First-principles data

MgSnSSe (P2/m), at 9 GPa / r2SCAN / length of lattice vector a: 6.681 Å / cell length b: 3.863 Å / c lattice constant: 6.672 Å / calculated density: 5.193 g/cm^3 / average nearest-neighbor distance: 2.704 Å / average distance from the Sn site to its 6 nearest neighbors: 2.729 Å
Bi₂GeO₅ (Cmc2₁, no. 36), uniaxial [010] strain of -2.4% / r2SCAN / length of lattice vector a: 15.91 Å / cell length b: 5.389 Å / c lattice constant: 5.407 Å / calculated density: 8.176 g/cm^3 / average nearest-neighbor distance: 1.962 Å / shortest bond length from O to its first coordination sphere: 1.734 Å [observed: Bi2GeO5 (Cmc21): a = 15.667, b = 5.493, c = 5.376 Å (diffraction, on the paper's own axes)]
C₁₈H₈N₄Te₂ (C2/m, no. 12), at 1 GPa / r2SCAN+D3(BJ) / length of lattice vector a: 10.69 Å / cell length b: 18.75 Å / c lattice constant: 3.296 Å / calculated density: 2.705 g/cm^3 / average nearest-neighbor distance: 1.271 Å
SiSe2 (P-3m1) / HSE06+D3 / length of lattice vector a: 3.458 Å / c lattice constant: 6.253 Å / calculated density: 4.770 g/cm^3 / average nearest-neighbor distance: 2.444 Å / shortest bond length from Se to its first coordination sphere: 2.444 Å / longest Se–X distance (X = first-shell neighbor): 2.444 Å [observed: SiSe2 (Ibam): density = 3.65 g/cm³]